SrNiZn (C2/m); DFT (r2SCAN); bulk modulus B 46 GPa
CdMg3Te4 (P-43m, no. 215); HSEsol; theoretical direct band gap 2.69 eV; theoretical E_g^SOC 2.40 eV; mass per unit volume 4.34 g/cm³; decomposition energy (negative if stable) 2 meV atom⁻¹ [experiment: CdMg3Te4 (alloy, F-43m): band gap 2.8 eV (film)]
Ir3Co (P4/mmm, no. 123); DFT (r2SCAN); heat of formation 0.03 eV per atom
AlHg2AgS4 (I-42m, no. 121), Co-for-Al substitution; r2SCAN, against HSE06's band edges; E_C − E_D 1.16 eV; acceptor transition level relative to the valence band maximum 0.84 eV; energy separation between the deepest defect level and the nearest band edge 0.73 eV
MoYO3 (Pnma, no. 62); r2SCAN+U; theoretical band gap 3.16 eV
Ta5Co (C2/m); DFT (r2SCAN) (remark: the magnetic order is undecided); net magnetic moment μ 0.00 μB/atom
Zn31GeO16S16 (C2, no. 5); r2SCANh; theoretical E_g^SOC 1.73 eV; mass per unit volume 4.87 g/cm³; decomposition energy (negative if stable) 98 meV atom⁻¹
SnTl2Li2Te4 (Fmm2, no. 42); r2SCAN+rVV10; mass per unit volume 6.41 g/cm³; decomposition energy (negative if stable) 19 meV atom⁻¹; cohesive energy per atom 2.95 eV per atom
ScZn4Ba3LiSi4TeO20 (C2, no. 5); DFT (r2SCAN); mass per unit volume 4.69 g/cm³; decomposition energy (negative if stable) 0 meV atom⁻¹; cohesive energy per atom 5.45 eV per atom
CaO2 (calcium peroxide) (Pa-3, no. 205); DFT (r2SCAN); net magnetic moment μ 0.00 μB/atom
MoLiN2 (R3m, no. 160), neutral missing N atom; DFT (r2SCAN); M_tot(with vacancy) − M_tot(pristine) -6.23 μB
(310) Re2TaTi6 surface (C2/m, no. 12); DFT (r2SCAN); surface energy σ 2.39 J/m2
Pd2KSb (Pnma, no. 62); DFT (r2SCAN); net magnetic moment μ 0.00 μB/atom
Cr5W4 (I4/mmm, no. 139); DFT (r2SCAN); atomic volume 14.1 Å^3/atom
HfCrCuSe4 (Imma, no. 74); DFT (r2SCAN); elongation of the Wulff shape 1.04; flatness of the equilibrium crystal habit 1.19; relative area of the most exposed facet family in the Wulff construction 45 %; average surface energy γ_avg of the Wulff particle 0.58 J/m2; E_f of a 5 nm nanoparticle -0.911 eV per atom; Wulff shape sphericity Ψ 0.89
SnLa2CaN (P4/mmm, no. 123); r2SCAN+rVV10; theoretical band gap 0.00 eV